DFT results

[DFT (PBEsol)] LaIrIn₂(0 0 1) slab in Cmcm, No. 63, film 12.2 angstroms in thickness: WF = 3.9 eV
[hybrid DFT (HSE06)] Ta2Nb2C3 in R-3m, (10-11) surface, 10.7 Å film: computed bandgap = 0.0 eV
[DFT (r2SCAN)] Sc3SeS2 in Immm, (001) surface, 16.7 Å film: surface energy σ = 1.3 J m-2
[DFT (r2SCAN)] gittinsite (CaZrSi₂O₇): a-axis lattice constant = 6.863 Å, unit-cell edge length b = 8.686 Å, cell parameter along the c axis = 4.693 Å [measured: a = 6.852 Å (single crystal, single-crystal X-ray diffraction, on the paper's own axes)]